PBE+D3 gives Mg10Si3O14(OH)4 (space group Pnn2) a formation energy from the elements of -2.56 eV per atom. When Mg10Si3O14(OH)4 (superhydrous B, Pnnm) is measured, the formation enthalpy is -9328 kJ/mol (298 K, drop-solution calorimetry).
r2SCANh gives half-Heusler TiNiSb an a-axis lattice constant of 5.911 Å. Experimentally, it has a = 5.872 Å (diffraction).
r2SCAN+D4 gives LaRh (space group Cmcm, no. 63) a formation energy from the elements of -0.74 eV per atom. Experiment gives it a formation enthalpy of -113 kJ/mol (298 K, high temperature calorimetry).
r2SCANh predicts that α-quartz-type GaAsO4 (space group P3121) has an a-axis lattice constant of 5.002 Å and a unit cell dimension c of 11.403 Å. In the lab, GaAsO4 (P3121) shows a = 5 Å (low quartz type).
vdW-DF2 gives NASICON-type RbTi2(PO4)3 a theoretical minimum direct energy gap of 2.55 eV.
DD-r2SCANH with spin-orbit coupling gives CaZn2N2 (space group P-3m1, no. 164) (at the r2SCAN geometry) a theoretical electronic band gap of 2.08 eV. When it is measured, the band gap is 1.98 eV (trigonal, isostructural to CaMg2N2, ceramic, 10 K, photoluminescence).
vdW-DF-cx predicts that EuTiO3 (space group Pm-3m) has a mean atomic volume of 11.7 Å^3/atom. Experiment gives it a volume of 11.91 Å³/atom (diffraction).
SCAN gives rock salt TiC (space group Fm-3m, no. 225) a B0 of 267 GPa. As measured, it has a bulk modulus of 242 GPa (rock-salt).
revPBE+D3 gives Li2SO4·H2O (space group P21, no. 4) (remark: of the electrons alone, at long wavelengths) a refractive index n of 1.51 and a Δn of 0.0362. As measured, it has a refractive index of 1.477 (monoclinic, at 589 nm, middle principal value) and a size of the birefringence of 0.025 (single crystal, at 532 nm).
revPBE gives NaYbS2 (space group R-3m, no. 166) a μ_spin(Yb) of 0.53 μB.
HSEsol gives SrBi2O6 (space group P-31m) a mean atomic volume of 15.5 Å^3/atom. Experimentally, it has a volume of 15.77 Å³/atom (diffraction).
vdW-DF-cx gives Co3O4 (space group Fd-3m) (remark: without LO-TO splitting) a top zone-centre optical mode of 639 1/cm. In experiments on it, the highest zone-centre phonon is 691 cm⁻¹ (normal cubic spinel, Raman).
revPBE+D3 predicts that SrGa2S4 (space group Fddd, no. 70) has an a-axis lattice constant of 12.158 Å, a lattice parameter b of 20.376 Å and a unit cell dimension c of 20.602 Å. Experiment gives it a = 12.222, b = 20.501, c = 20.843 Å (orthorhombic layered, single crystal, 293 K, Fddd setting, single-crystal XRD, on the paper's own axes).
r2SCAN+D3 predicts that B20 CoSi (space group P213) has a B0 of 257 GPa. Experiment gives CoSi (P213) a bulk modulus of 207 GPa.
DFT-HSE06 gives vacancy-ordered double perovskite Rb2SnBr6 (space group Fm-3m, no. 225) an a-axis lattice constant of 10.922 Å. Experiment gives Rb2SnBr6 (Fm-3m) a = 10.6 Å (J1_1 (K2PtCl6 type), diffraction).
DFT-PBEsol predicts that ReB4 (space group P63/mmc) has a mean atomic volume of 7.9 Å^3/atom.
AM05 gives gamma′-Fe4N (space group Pm-3m) a total magnetic moment per atom of 1.45 μB/atom. In experiments on it, the saturation moment per atom is 1.8 μB (approximate, magnetometer).
revPBE+D3 predicts that NaI (space group Fm-3m) (remark: without LO-TO splitting) has a top zone-centre optical mode of 135 1/cm. As measured, NaI (Fm-3m) has a highest zone-centre phonon of 115 cm⁻¹ (film, far-infrared transmission).
RPBE predicts that MnPt (space group P4/mmm) (remark: in its own antiferromagnetic order) has a total magnetic moment per atom of 0.00 μB/atom.
revPBE predicts that BaEu2ZnO5 (space group Pnma) has an a-axis lattice constant of 12.710 Å, a lattice parameter b of 5.864 Å and a unit cell dimension c of 7.357 Å. When BaEu2ZnO5 (Pnma) is measured, a = 7.179, b = 12.536, c = 5.791 Å (orthorhombic green phase (BaY2CuO5 type), (Pbnm setting, x-ray powder Rietveld refinement, on the paper's own axes).
RPBE gives orthorhombic K2SO4 a C33 of 23.1 GPa, a C44 of 6.4 GPa and a C66 of 13.5 GPa.
AM05 gives Pb3(B3O7)(NO3) (space group Pnma) a theoretical electronic band gap of 3.11 eV.
mBJ predicts that cubic Sc2O3 (space group Ia-3) (on the r2SCAN structure) has a theoretical minimum direct energy gap of 5.03 eV. Experimentally, it has a band gap of 6.0 eV (cubic).
optB86b-vdW predicts that YSi2 (space group P6/mmm) has an a-axis lattice constant of 4.091 Å and a unit cell dimension c of 3.929 Å. In the lab, YSi2 (P6/mmm) shows a = 3.83, c = 4.14 Å (diffraction).
r2SCAN+rVV10 gives alpha-WCl6 an E_coh of 3.44 eV per atom.
r2SCAN0 predicts that α-K2Hg3Sn2S8 has a mean atomic volume of 28.1 Å^3/atom. In experiments on it, the volume is 27.20 Å³/atom (293 K, diffraction).
PBE0 predicts that filled skutterudite PrFe4P12 (remark: 4f moments left out) has a total magnetic moment per atom of 0.03 μB/atom.
r2SCAN+D3 gives hauerite (MnS2) (remark: D3 may have made this false) an aggregate shear modulus of 41.3 GPa, a polycrystalline Young's modulus E of 103 GPa, a Poisson coefficient ν in the isotropic approximation of 0.248, a C11 of 129 GPa, a C12 of 37.5 GPa and a C13 of 37.5 GPa.
PBE0 predicts that FeSi-type RuGe has a theoretical minimum direct energy gap of 1.43 eV. Experiment gives it a band gap of 0.15 eV (B20 cubic, ceramic, electrical resistivity).
DFT-r2SCAN gives 3C-SiC (space group F-43m) a clamped-ion dielectric permittivity ε(∞) of 6.49. In experiments on it, the electronic permittivity is 6.52.
RPBE predicts that rock salt LiBr has a C33 of 32.7 GPa, a C44 of 18.0 GPa and a C66 of 18.0 GPa. In the lab, it shows a C44 of 19.1 GPa (single crystal, 298 K).
RPBE predicts that Ba2CuTeO6 (space group C2/m, no. 12) (remark: it relaxed far from the starting structure; the highest of several in any direction) has a long-wavelength LO phonon frequency ωLO of 633 1/cm.